DFT results

compound, space group, system, theory, volume [Å³/atom], expt.
Ga6AlSb7, "Imm2, no. 44", "(001) biaxial strain, ε = -0.5%", DFT (PBEsol), 28.5, -
WMoS2Se2, P3m1, +2% uniaxial strain along [11-20], PBE+D3(BJ), 18.8, -
IrPd2NiGe2, "P-4m2, no. 115", +2.4% uniaxial strain parallel to [100], MACE-MPA-0 (machine-learned potential), 15.0, -
zinc-blende gallium bismide, -, -, PBE+D3(BJ), 32.6, -
GeBi2S2Te2, "I-4m2, no. 119", -, DFT (PBE), 28.7, -
rock-salt sodium fluoride, "Fm-3m, no. 225", "(111) biaxial strain, ε = +2%", PET-OMat-S+D3(BJ) (machine-learned potential), 12.6, "unstrained NaF (Fm-3m): volume = 12.49 Å³/atom (341 K, diffraction)"
RbCuMnN2, P-4m2, -, SevenNet-l3i5 (machine-learned potential), 16.4, -
Zr2Ag, "I4/mmm, no. 139", -, r2SCAN meta-GGA, 21.3, volume = 21.08 Å³/atom (diffraction)
WMo7N8, Cm, -1.5% biaxial strain in the (010) plane, r2SCAN meta-GGA, 10.0, -
Ge2SSe, "P21/m, no. 11", -0.75% uniaxial strain parallel to [010], DFT-LDA, 20.1, -
W2SSe3, "P-6m2, no. 187", -, PBE+D3(BJ), 19.2, -
TiMo4Cr3N8, "P3m1, no. 156", "(0001) biaxial strain, ε = -1.5%", MACE-MPA-0 (machine-learned potential), 9.2, -